First-principles data

Q: What does r2SCAN give for rutile tin(IV) oxide (#136) (-1% (100) biaxial strain)?
A: The atomic volume is 12.1 A^3/atom.
Experiment gives unstrained SnO2 (P42/mnm) a volume of 11.97 Å³/atom (diffraction).

Q: What does r2SCAN give for Pb3ZnSeTe3 (Pm)?
A: The E_form is -0.46 eV/atom.

Q: What does PBEsol give for delafossite LaCuO2 (#166) (ε = +3% along [11-20], all other strain components zero)?
A: The computed electronic band gap is 2.31 eV.

Q: What does HSE06 give for PtGa2S4 (C2/m) (remark: doubtful: a missing or small moment may come from starting with too little spin, or none)?
A: The mean density of states in a window of roughly ±0.4 eV centred on EF is 0.319 states/eV per atom.

Q: What does PET-OMat-S (machine-learned potential) give for MnFe2ZnN (#123) (+1% (110) biaxial strain)?
A: The atomic volume is 11.0 A^3/atom.

Task: estimate the LDA result for Cd3Te2Se (Cm) (remark: doubtful: it includes the strain energy of another functional's geometry).
Answer: mixing energy relative to CdSe and CdTe in the R3m structure 12.30 meV/atom

Q: What does PBEsol give for PtAu (#164)?
A: The mean density of states in a window of roughly ±0.2 eV centred on EF is 0.942 states/eV per atom, the average Fermi velocity is 4.362 10⁵ m/s, the Drude plasma energy ħω_p averaged over directions is 6.600 eV, the Drude plasma frequency for light polarized in the basal plane is 6.838 eV, the Drude ħω_p (c-axis component) is 6.096 eV and the direction-averaged resistivity scaling figure of merit (ρ0λ) is 7.163 10⁻¹⁶ Ω m².

Q: What does r2SCAN give for ordered CdSe0.75Te0.25 (#166)?
A: The density is 6.977 g cm⁻³, the mean nearest-neighbour (NN) spacing is 2.870 angstrom, the a is 4.080 angstrom, the unit cell dimension c is 40.33 angstrom and the average distance from the Cd site to its 6 nearest neighbors is 2.895 angstrom.

Q: What does r2SCAN give for ordered Ga0.4Al0.6N (#44)?
A: The isotropic aggregate VP is 9.121 km/s, the polycrystalline transverse sound velocity is 5.266 km/s and the θD^el is 787.1 K.

Q: What does r2SCAN give for calcium difluoride (CaF2) (#136)?
A: The computed minimum direct energy gap is 7.611 eV.
In the lab, CaF2 (fluorite, Fm-3m) shows a smallest direct gap of 11.7 eV (single crystal, Γ15-Γ1 interband transition, above exciton peak, reflection spectra).

Q: What does BLYP give for Sr3MgO (#221)?
A: The atomic volume is 30.7 A^3/atom.

Task: estimate the r²SCAN0 result for KLiZnSe2 (I-4m2).
Answer: computed minimum direct energy gap 3.912 eV

Task: estimate the r2SCAN result for Li6BiSb (#59) (superlattice period 2 + 2) (remark: doubtful).
Answer: effective mass of electrons 0.35 m_0

Q: What does PET-OMAD-S (machine-learned potential) give for SrScAu2Ga2 (#164)?
A: The atomic volume is 21.1 A^3/atom.

Q: What does HSE06 give for ordered Zr0.25Ti0.75Si (#8)?
A: The mean density of states in a window of roughly ±0.4 eV centred on EF is 0.314 states/eV per atom, the frequency of the highest optical mode at Γ in the computed cell is 475.4 cm⁻¹ and the mixing energy relative to ZrSi and TiSi in the Cmcm structure is 38.30 meV/atom.

Q: What does r2SCAN give for SrAg2PbS4 (#121) (+1.5% axial strain in the [100] direction)?
A: The mean density of states in a window of roughly ±0.2 eV centred on EF is 0.565 states/eV per atom, the energy relative to the unstrained structure is 1.457 meV/atom and the uniaxial stress σ (positive in tension) is 1.269 GPa.